Simulation summary

cubic Cu3LiO2 [Pn-3m]
functional: PBEsol
computed bandgap energy: 0.00 eV

orthorhombic Ga2Tl2SeTe3 [Fmm2]
functional: PBEsol
computed bandgap energy: 0.26 eV

trigonal GaIn2P2Sb [P3m1]
functional: r²SCAN
computed bandgap energy: 0.00 eV

MnSiN2 [Pna21], +1.5% shear strain between [100] and [001]
functional: PBE
computed bandgap energy: 1.53 eV
experiment: unstrained MnSiN2 (Pna21): band gap 3.5 eV (powder, diffuse reflectance)

tetragonal Ru3Sr2BaO9 [P4/mmm], +1% (100) biaxial strain, out-of-plane dimension fixed
functional: PBEsol
computed bandgap energy: 0.00 eV

Ge2PtS4Se2 [P-3m1]
functional: LDA
computed bandgap energy: 0.00 eV

ilmenite-type manganese metastannate
functional: HSE06
computed bandgap energy: 2.39 eV

monoclinic ordered Sn0.25Si0.75O2 [C2]
functional: HSE06@PBE
computed bandgap energy: 5.29 eV

h-boron nitride, -2.4% uniaxial strain parallel to [0001]
functional: GLLB-SC
computed bandgap energy: 6.16 eV
experiment: unstrained BN (hexagonal (α-BN), P63/mmc): band gap 6.0 eV (approximate)

trigonal B3N2As [P3m1]
functional: GFN1-xTB (tight binding)
computed bandgap energy: 0.80 eV

Ti2Pt2SiGe [P-4m2], -3.6% uniaxial strain along [100], other dimensions held
functional: HSE06
computed bandgap energy: 1.51 eV

orthorhombic Pb4Au [Ccce], orthorhombic Aea2 starting geometry
functional: LDA
computed bandgap energy: 0.00 eV

rhombohedral Zr3Si3N8 [R3], -4.5% (0001) biaxial strain, out-of-plane dimension fixed
functional: TPSS
computed bandgap energy: 2.87 eV

Ca2AuAs [Fm-3m]
functional: HSE06
computed bandgap energy: 0.43 eV

Pb2SnI6 [P-3m1], +3% biaxial strain in the (0001) plane
functional: HSE06@PBE
computed bandgap energy: 2.43 eV

NaLaS2 [R-3m]
functional: HSE06@PBE
computed bandgap energy: 3.55 eV